Computed values

Formula; Space group; Case; Method; Result; lab value
intermetallic Ni6GaAl5; Cmmm; neutral Ga-on-Ni antisite (next to 6 Al and 2 Ga), 36-atom simulation cell; optPBE-vdW; density of states within about 0.4 eV of the Fermi level 0.376 states/eV per atom; -
intermetallic BaPd2Ga; Pmmn; neutral native Ba interstitial, 32-atom simulation cell; hybrid DFT (HSE06); density of states within about 0.4 eV of the Fermi level 0.310 states/eV per atom; -
intermetallic FeCo5Al6; Cmmm; neutral Fe-on-Al antisite (next to 6 Co and 2 Fe), 36-atom simulation cell; DFT-LDA; "density of states within about 0.4 eV of the Fermi level 0.496 states/eV per atom; spin polarisation near the Fermi level 1.19 %; net spin moment of the cell 4.197 μB; largest spin moment on one atom 2.523 μB"; -
Ba3Sc2BiO9; P-3m1; neutral Sc-on-Ba antisite (site 1 of 2), 30-atom cell; vdW-DF3-opt1; density of states within about 0.4 eV of the Fermi level 0.498 states/eV per atom; -
intermetallic Co5Pt3Ni6; P3m1; Al-on-Ni substitution (site 5 of 6), x_Al = 4.17%; N12; "density of states within about 0.4 eV of the Fermi level 1.340 states/eV per atom; spin polarisation near the Fermi level -64.18 %; net spin moment of the cell 50.03 μB; largest spin moment on one atom 1.768 μB"; -
HfTiF6; Fm-3m; O substituting for F, 16.7% O; OFR2; "density of states within about 0.4 eV of the Fermi level 0.107 states/eV per atom; spin polarisation near the Fermi level 96.64 %; net spin moment of the cell 1 μB; largest spin moment on one atom 0.896 μB"; -
Au5Ag3In6Sn2; Pmm2; -; DFT (PBEsol); density of states within about 0.4 eV of the Fermi level 0.318 states/eV per atom; -
TaNb6C3N4; Cm; O-on-N substitution (site 4 of 4), substituted fraction x = 1/12; hybrid DFT (HSE06); density of states within about 0.4 eV of the Fermi level 0.365 states/eV per atom; -
TaSi7C8; R3m; -; hybrid DFT (HSE06); density of states within about 0.4 eV of the Fermi level 0.100 states/eV per atom; -
Zr5Pb3As (zirconium lead arsenide); P6_3/mcm; Sb-on-As substitution, substituted fraction x = 1/4; AM05; density of states within about 0.4 eV of the Fermi level 0.530 states/eV per atom; -
CaCu3O4; Cmmm; S substituting for O, 25% S; DFT (PBEsol); "density of states within about 0.4 eV of the Fermi level 0.299 states/eV per atom; net spin moment of the cell 0.000 μB; largest spin moment on one atom 0.000 μB"; -
Sr4Zn3Si; Pmm2; Ga substituting for Zn (site 1 of 3), 1 in 12; DFT (r2SCAN); density of states within about 0.4 eV of the Fermi level 0.687 states/eV per atom; -
intermetallic TaCo2Al; Fm-3m; -; BEEF-vdW; "density of states within about 0.4 eV of the Fermi level 0.412 states/eV per atom; spin polarisation near the Fermi level 23.50 %; largest spin moment on one atom 1.025 μB"; ordered moment = 0.75 μB (for Co)
intermetallic MgYAu2; P6_3/mmc; -; HSEsol; density of states within about 0.4 eV of the Fermi level 0.443 states/eV per atom; -
intermetallic Sr6Zn5Al; Cmmm; Ba-on-Sr substitution (8-fold site), x_Ba = 8.33%; optB88-vdW; density of states within about 0.4 eV of the Fermi level 0.641 states/eV per atom; -
ScTiIrCo; F-43m; neutral Sc-on-Ir antisite, 32-atom cell; GAM; "density of states within about 0.4 eV of the Fermi level 0.713 states/eV per atom; spin polarisation near the Fermi level 23.23 %; net spin moment of the cell 6.895 μB; largest spin moment on one atom 1.291 μB"; -